Calculated properties

DFT (PBE) gives tetragonal tungsten diphosphide (WP₂) in I4/mmm (constrained to the WAs₂ lattice) an average DOS within approximately ±0.2 eV of the Fermi level of 0.746 states/eV per atom and a ⟨vF⟩ of 4.997 10⁵ m/s.
WC predicts that Gd2CuO4 in I4/mmm has a max. atomic spin moment ms of 6.885 μB.
PW91 gives trigonal C₃Si₂Sn in P3m1 (remark: without LO-TO splitting) a highest Γ-point phonon frequency of 851 cm-1.
WC predicts that marcasite-type RuAs2 in Pnnm (+0.5% uniaxial strain along [010]) has a V/N of 17 Å3/atom. Measurements on unstrained RuAs2 (Pnnm) find a volume of 16.61 Å³/atom (diffraction).
DFT (PBEsol) predicts that Rb2MnF4 in I4/mmm (+0.75% biaxial strain in the (001) plane) has an out-of-plane strain ε⊥ for the (001) orientation of -0.575 %.
MACE-MPA-0 (machine-learned potential) gives orthorhombic Co₃PdRuSi₁₀ in Imm2 a shear modulus (VRH average) of 27.86 GPa, an E_VRH of 79.17 GPa, a ν (Hill average) of 0.421, an aggregate compressional wave velocity VP of 6.221 km s⁻¹, a S-wave velocity of the polycrystalline material of 2.300 km s⁻¹ and a Debye temperature (elastic) of 322.7 K.
DFT-LDA predicts that rhombohedral Cr₃FeSi₄ in R3 (biaxial ε∥ = +2.4%, (0001) plane) has a magnetic moment of 0.0 μB per atom.
PBE+D3(BJ) predicts that Sn3MgO4 in Amm2 has a V/N of 17 Å3/atom.